DFT results

PET-MAD-S 1.6 (machine-learned potential) gives NaCuHgSiS4 (I-4, No. 82) (remark: without LO-TO splitting) a maximum zone-center phonon frequency (no LO-TO splitting) of 496 cm^-1.
DFT (PBEsol) predicts that RbAuICl (R3m, No. 160) (remark: without LO-TO splitting) has a maximum zone-center phonon frequency (no LO-TO splitting) of 322 cm^-1.
DFT (PBEsol) gives Pb2Si3 (R-3m, No. 166) (remark: without LO-TO splitting) a maximum zone-center phonon frequency (no LO-TO splitting) of 444 cm^-1.
MACE-MPA-0 (machine-learned potential) predicts that Ti2VSi2 (P4/mbm) (+1% uniaxial strain along [110]) (remark: without LO-TO splitting) has a maximum zone-center phonon frequency (no LO-TO splitting) of 417 cm^-1.
N12 predicts that FePdPt2 (P4/mmm) (+0.75% uniaxial strain along [110]) (remark: without LO-TO splitting) has a maximum zone-center phonon frequency (no LO-TO splitting) of 212 cm^-1.
MACE-MPA-0 (machine-learned potential) gives MgPtPdSn (Pmmm) (remark: without LO-TO splitting) a maximum zone-center phonon frequency (no LO-TO splitting) of 223 cm^-1.
PET-OMAD-S (machine-learned potential) predicts that ZrNbV4 (F-43m, No. 216) (remark: without LO-TO splitting) has a maximum zone-center phonon frequency (no LO-TO splitting) of 319 cm^-1.
DFT (PBEsol) gives V5Cu (Cmmm, No. 65) (remark: without LO-TO splitting) a maximum zone-center phonon frequency (no LO-TO splitting) of 280 cm^-1.
DFT (PBEsol) gives LaAuSO2 (P21, No. 4) (remark: without LO-TO splitting) a maximum zone-center phonon frequency (no LO-TO splitting) of 573 cm^-1.
rev-vdW-DF2 gives zinc-blende gallium antimonide (F-43m, No. 216) (+1.2% shear strain between [001] and [110]) (remark: without LO-TO splitting) a maximum zone-center phonon frequency (no LO-TO splitting) of 213 cm^-1. When GaSb (F-43m) is measured, the highest zone-centre phonon is 226 cm⁻¹ (by Raman scattering, on a bulk sample).
DFT (PBEsol) predicts that Mo5IrAl2 (P-4m2, No. 115) (remark: without LO-TO splitting) has a maximum zone-center phonon frequency (no LO-TO splitting) of 366 cm^-1.
DFT (r2SCAN) predicts that SrAuGe (P-6m2, No. 187) (remark: doubtful: differences from other cells or methods may come from unequal k-meshes, smearings or other settings; without LO-TO splitting) has a maximum zone-center phonon frequency (no LO-TO splitting) of 171 cm^-1.